DFT results

r²SCAN+rVV10 gives monoclinic Rb2Tb2NpS6 in C2/m (remark: 4f levels left out) a theoretical smallest direct band-gap energy Eg,dir of 1.50 eV and a theoretical band gap including spin-orbit coupling of 1.30 eV.

HSE06 predicts that orthorhombic CH5MnO4P in Pnma has a theoretical smallest direct band-gap energy Eg,dir of 5.20 eV.

HSE06 gives monoclinic Rb4Ge3B6O17 in Cc a theoretical smallest direct band-gap energy Eg,dir of 5.93 eV and a theoretical band gap including spin-orbit coupling of 5.93 eV.

GW (G0W0 from r²SCAN) gives monoclinic Pb2Te3 in C2/c a theoretical smallest direct band-gap energy Eg,dir of 0.91 eV, a quasiparticle residue at the top of the valence band of 0.76, a quasi-particle pole strength at the conduction band bottom of 0.77, a theoretical band gap including spin-orbit coupling of 0.57 eV and a theoretical lowest direct bandgap including spin-orbit interaction of 0.61 eV.

HSE06 predicts that monoclinic InSb2Se4Br in C2/m has a theoretical smallest direct band-gap energy Eg,dir of 1.69 eV, a theoretical band gap including spin-orbit coupling of 1.53 eV and a theoretical lowest direct bandgap including spin-orbit interaction of 1.61 eV. In the lab, it shows a band gap of 1.35 eV (UV-vis diffuse reflectance).

HSE06 gives triclinic C15H13ClO4 in P-1 a theoretical smallest direct band-gap energy Eg,dir of 3.49 eV and a theoretical band gap including spin-orbit coupling of 3.42 eV.

HSE06 predicts that Cu2TiS3 in C2/m has a theoretical smallest direct band-gap energy Eg,dir of 1.26 eV and a theoretical band gap including spin-orbit coupling of 1.03 eV.

HSE06 gives tetragonal CuAl2O4 in I41/amd a theoretical smallest direct band-gap energy Eg,dir of 3.17 eV.